First-principles data

## Yb2Ti2O7 [Fd-3m]
RPBE results
formation energy per atom: -2.83 eV/atom

## cubic ZrO2
B3LYP results
TO phonon frequency at Γ: 234 cm⁻¹
measured: zone-centre TO phonon = 354 cm⁻¹ (fluorite)

## stibnite (Sb2S3)
PET-OMat (a learned potential that was trained on PBE), at its own relaxed structure and not DFT's results
volume per atom: 26.3 A^3/atom
measured: volume = 24.25 Å³/atom (173 K, diffraction)

## Y2Fe14B [P4_2/mnm]
revPBE+D3 results
formation energy per atom: -0.10 eV/atom

## NaCl-type SmTe, 4f states included as valence states
BLYP results
spin moment of samarium: 5.83 μB

## beta-pyrochlore CsOs2O6
vdW-DF-cx results
formation energy per atom: -1.32 eV/atom

## ScNi [Pm-3m], single point on the r2SCAN geometry
RPA results
formation energy per atom: -0.47 eV/atom
measured: formation enthalpy = -89.3 kJ/mol (give or take 0.024, by direct synthesis calorimetry)

## MgB4 [Pnma]
r2SCANh results
volume per atom: 8.8 A^3/atom
measured: volume = 9.04 Å³/atom (diffraction)

## LaFe4Sb12 [Im-3]
r2SCANh results
magnetic moment per atom: 0.01 μ_B/atom

## cyanospinel K2Hg(CN)4
PBE0 results
calculated band gap: 8.24 eV

## L12-ordered Fe3Pt
PET-OMATPES (a learned potential that was trained on r2SCAN), at its own relaxed structure and not DFT's results
formation energy per atom: -0.16 eV/atom

## CuInTe2 [I-42d]
revPBE results
formation energy per atom: -0.29 eV/atom
measured: formation enthalpy = -107.1 kJ/mol

## Ni2TaAl [Fm-3m]
r2SCAN+rVV10 results
cohesive energy: 5.95 eV/atom

## H-phase Ti2CS
revTPSS results
second-order elastic constant C33: 370 GPa
second-order elastic constant C44: 175 GPa
second-order elastic constant C66: 124 GPa

## wurtz-stannite Cu2ZnSiS4
DFT-r2SCAN results
cohesive energy: 3.89 eV/atom

## CoSb3 [Im-3]
RPBE results
formation energy per atom: -0.15 eV/atom
measured: formation enthalpy = -15 kcal/mol, or -0.163 eV/atom (298 K)

## orthorhombic GeS2
r2SCANh results
calculated minimum direct band gap: 3.60 eV

## Eu2O2(SO4) [C2/c]
DFT-r2SCAN results
length of lattice vector a: 13.846 Å
lattice parameter b: 4.181 Å
c: 8.109 Å
β angle: 107.41 deg

## alpha-La2S3
B3LYP results
calculated minimum direct band gap: 2.38 eV
measured: La2S3 (γ, Th3P4-defect structure, I-43d): optical gap = 2.9 eV

## calcite-type FeBO3
revPBE+D3 results
remark: D3 may have made this false
length of lattice vector a: 4.674 Å
c: 14.589 Å
measured: a = 4.626, c = 14.493 Å (diffraction)

## Ba3Cr2O8 [R-3m]
r2SCAN+U results
magnetic moment per atom: 0.15 μ_B/atom

## sinoite (Si2ON2)
rev-vdW-DF2 results
incompressibility: 115 GPa

## alpha-Na2B4O7
DFT-r2SCAN results
length of lattice vector a: 6.506 Å
lattice parameter b: 8.610 Å
c: 10.428 Å
interaxial angle alpha: 93.07 deg
β angle: 94.88 deg
lattice angle γ: 90.52 deg

## rhombohedral perovskite CsGeCl3
RPBE results
remark: it relaxed far from the starting structure
formation energy per atom: -1.37 eV/atom

## rock-salt ThN
DFT-PBEsol results
length of lattice vector a: 5.124 Å
measured: a = 5.16 Å (NaCl type)

## zinc-blende HgSe [F-43m]
vdW-DF3-opt2 results
second-order elastic constant C33: 55.1 GPa
second-order elastic constant C44: 19.0 GPa
second-order elastic constant C66: 19.0 GPa
measured: C44 = 22 GPa (at 300 K, by pulse-echo sound-velocity measurements)

## ceria (CeO2)
LAK results
rigidity modulus μ of the isotropic aggregate: 68.0 GPa
polycrystalline Young's modulus E: 181 GPa
isotropic transverse contraction ratio: 0.332
second-order elastic constant C11: 347 GPa
second-order elastic constant C12: 95.7 GPa
second-order elastic constant C13: 95.7 GPa
measured: shear modulus = 82.7 GPa (cubic fluorite, ceramic, ultrasonic shear sound speed and XRD density), Young's modulus = 249 GPa (fluorite, polycrystal, 298 K), Poisson's ratio = 0.3 (fluorite, 298 K), C11 = 403 GPa (Brillouin scattering), C12 = 105 GPa (Brillouin scattering)

## B6O [R-3m]
revPBE+D3 results
rigidity modulus μ of the isotropic aggregate: 212 GPa
polycrystalline Young's modulus E: 488 GPa
isotropic transverse contraction ratio: 0.151
second-order elastic constant C11: 596 GPa
second-order elastic constant C12: 129 GPa
second-order elastic constant C13: 49.9 GPa
measured: shear modulus = 206 GPa (polycrystal), Young's modulus = 470 GPa (ceramic, 298 K, with <1% boron, extrapolated to zero porosity)

## LaTi2Al20 [Fd-3m]
rVV10 results
volume per atom: 17.4 A^3/atom
measured: volume = 17.52 Å³/atom (298 K, diffraction)

## CrOCl [Pmmn]
DFT-r2SCAN results
formation energy per atom: -2.02 eV/atom
measured: formation enthalpy = -566.47 kJ/mol, or -1.957 eV/atom (298 K)

## UB4 [P4/mbm]
r2SCAN-L results
formation energy per atom: -0.52 eV/atom
measured: formation enthalpy = -245.6 kJ/mol (298 K)

## BeSO4 [I-4]
vdW-DF-cx results
length of lattice vector a: 4.477 Å
c: 6.961 Å
measured: a = 4.493, c = 6.894 Å (tetragonal)